compound; symmetry; method; cell volume per atom [Å³ per atom]; experimental value
V₂Fe₆Co; I4/mmm, no. 139; r2SCAN; 12.0; -
Sn3WO6; P21/m; r2SCAN; 17.7; -
zirconium titanate (ZrTiO₄); Pc, no. 7; r²SCAN+rVV10; 10.9; -
Mn₃Co₃Ge₂Si; P6̄2m, no. 189; r2SCAN; 12.8; -
Na₄F; R3̄m, no. 166; r2SCAN; 25.9; -
thallium indium sulfide-II; -; PBEsol; 23.4; volume = 23.39 Å³/atom (diffraction)
TaMo₂S₆; Cmcm, no. 63; r2SCAN; 19.4; -
La₃Zn₂N₃; I4/mmm, no. 139; r2SCAN; 18.0; -